rock salt ZrN; CHGNet 0.3.0 (machine-learned potential); bulk modulus 220 GPa; vs experiment: bulk modulus 248 GPa
Ag2CoMgCs2S4 (#21); SevenNet-0+D3(BJ) (machine-learned potential); bulk modulus 23 GPa